Within LDA (VWN), Mg2AlNbO6 (space group Fm-3m) is found to have a calculated energy gap of 1.6 eV.
Within DFT (PBEsol), Cs2Rb2OIBr (space group I4mm, #107) (remark: doubtful) is found to have an ε(0) of 9.
CoNi2Cu (space group P4/mmm, #123) (at the lattice parameters of CoPt2Cu) was studied in DFT (PBEsol), where its density of states within about 0.2 eV of the Fermi energy equals 1.046 states/eV per atom, its Fermi-surface average of v_F equals 2.837 10⁵ m/s, its electron spin polarization in an energy window around E_F equals -64.99 % and its maximum site-projected spin moment equals 1.921 μ_B.
In the lab, unstrained V3Pt (Pm-3n) shows a volume of 13.89 Å³/atom (diffraction). A15 V3Pt (space group Pm-3n, #223) (-1.5% axial strain in the [110] direction) was studied in HISS, where its cell volume per atom equals 13 Å^3/atom.
Within r2SCAN meta-GGA, RbInSe (space group Cmcm, #63) (-1% axial strain in the [010] direction) (remark: doubtful: differences from other cells or methods may come from unequal k-meshes, smearings or other settings) is found to have a lowest zone-centre optic mode frequency (negative when imaginary) of 42.77 cm-1.
Within DFT (PBEsol), Li3Hg2In3Te8 (space group P-4) is found to have a formation energy of -0.5 eV atom⁻¹.
RuAl3 (space group Pmmn, #59) was studied in r2SCAN meta-GGA, where its density of states within about 0.2 eV of the Fermi energy equals 0.587 states/eV per atom.
In2AlGaB2N6 (space group P1) (at 3 GPa) was studied in r2SCAN meta-GGA, where its lowest zone-centre optic mode frequency (negative when imaginary) equals 118.0 cm-1, its mean clamped-ion dielectric constant equals 5.378 and its direction-averaged n(0) equals 2.319.
RbLiTiF6 (space group P312, #149) was studied in GW (G₀W₀@PBEsol), where its calculated energy gap equals 9.6 eV.
MgPd2Sb (space group Fm-3m, #225) was studied in PET-OMAD-S (machine-learned potential) (remark: without LO-TO splitting), where its highest Γ-point phonon frequency equals 233 cm-1.
Mg2Cd2SeS3 (space group Imm2) was studied in DFT (PBEsol), where its ε(0) equals 26.
Within MACE-MPA-0 (machine-learned potential), BaRhCu2 (space group R-3m, #166) is found to have a lowest zone-centre optic mode frequency (negative when imaginary) of 42.56 cm-1.
HfTiWPd (space group P4mm, #99) was studied in DFT (PBEsol), where its K_0 equals 181 GPa.
Na2AlGaS4 (space group I-4, #82) was studied in PET-OMat-S (machine-learned potential), where its lowest zone-centre optic mode frequency (negative when imaginary) equals 90.62 cm-1.
Experimentally, SrFeO3 (Pm-3m) has a saturation moment per atom of 0.7 μB (in a saturating field, 4 K, pulsed-field magnetization along [111]). Within optB88-vdW, cubic perovskite SrFeO3 (space group Pm-3m, #221) is found to have a net spin moment of 0.7 μ_B/atom.
Measurements on CuO (monoclinic tenorite, C2/c) find a highest zone-centre phonon of 633.5 cm⁻¹ (powder, in situ Raman). Within DFT (PBEsol), CuO (space group P3m1, #156) (remark: without LO-TO splitting) is found to have a highest Γ-point phonon frequency of 504 cm-1.